Within GGA-PBE, CaScFe4 (F-43m) is found to have an electronic DOS in a window of about ±0.2 eV centered on the Fermi energy of 0.864 states/eV per atom, a spin polarization near E_F of -21.75 % and a largest single-site spin moment (m_max) of 1.656 μ_B.

HfWN2 (P-6) was studied in GGA-PBE, where its unit cell dimension a equals 5.253 Å, its lattice parameter c equals 5.856 Å, its mass density equals 13.89 g cm⁻³ and its mean nearest-neighbour distance equals 2.101 Å.

Within GGA-PBEsol, RuS2 (P4_2/mnm) is found to have a ρλ along the c-axis of 30.43 10⁻¹⁶ Ω m².

Fe3CoPt3Ni5 (Pmm2) (+2% biaxial strain in the (001) plane) was studied in PW91, where its electronic DOS in a window of about ±0.4 eV centered on the Fermi energy equals 0.871 states/eV per atom, its spin polarization near E_F equals -51.87 % and its largest single-site spin moment (m_max) equals 2.986 μ_B.

ordered In0.25Ga0.25Al0.5N (Pm) was studied in GGA-PBE, where its V/N equals 12 Å^3/atom.

Within MACE-MPA-0 (machine-learned potential), Re2Cr (P-3m1) is found to have a V/N of 14 Å^3/atom.

Within GGA-PBEsol, ScAuSTe (Pmm2) is found to have a formation energy of -0.9 eV atom⁻¹.

Y2CoGa8 (P4/mmm) was studied in r2SCAN+rVV10, where its V/N equals 18 Å^3/atom.

Within PBE+D3(BJ), ordered In0.5Ga0.5Se (R3m) (-1.6% biaxial strain in the (0001) plane) (remark: without LO-TO splitting) is found to have a top zone-centre optical mode of 270 cm-1.

Experimentally, CO2 (Pa-3) has a static permittivity of 2.12 (polycrystal, 96% dense, time-domain reflectometry). CO2-V was studied in r2SCAN+D3(BJ)-ATM, where its static dielectric constant κ equals 6.

A freestanding sheet of HfSn2SSe5 (+1% uniaxial strain along a shortest lattice vector, other dimensions held) was studied in GGA-PBE, where its mean nearest-neighbour distance equals 2.682 Å, its vertical height h between the lowest and highest atoms equals 3.210 Å, its minimum distance from Sn to its nearest neighbors equals 2.626 Å and its d_max from Sn to its first coordination shell equals 2.781 Å.

TaRuIrCo (Pmmm) (-1.6% uniaxial strain along [100]) was studied in LDA, where its electronic DOS in a window of about ±0.2 eV centered on the Fermi energy equals 0.878 states/eV per atom, its Fermi velocity averaged over the Fermi surface equals 3.916 10⁵ m/s, its energy relative to the unstrained structure equals 2.738 meV atom⁻¹ and its uniaxial normal stress (compression negative) equals -4.032 GPa.